DFT results

| Formula | Symmetry | Theory | Volume per atom [Å^3/atom] | measured |
|---|---|---|---|---|
| Fr2Mg3H8 | C2/m | r²SCAN | 17.4 | - |
| CoIrZn | I4mm | r²SCAN | 12.8 | - |
| Ba2GaGeAs | #59 | r2SCAN+rVV10 | 31.2 | - |
| C10H24Cl2GeP2 | #15 | r2SCAN+rVV10 | 9.4 | - |
| Rh3Zn7 | C2/m | r²SCAN | 13.5 | - |
| KBa2PaO5 | #71 | r²SCAN | 20.1 | - |
| K2SrP2O6 | #12 | r²SCAN | 15.9 | - |
| C6H8FeN8O2S2 | C2/c | r2SCAN+rVV10 | 11.1 | volume 11.49 Å³/atom (120 K, diffraction) |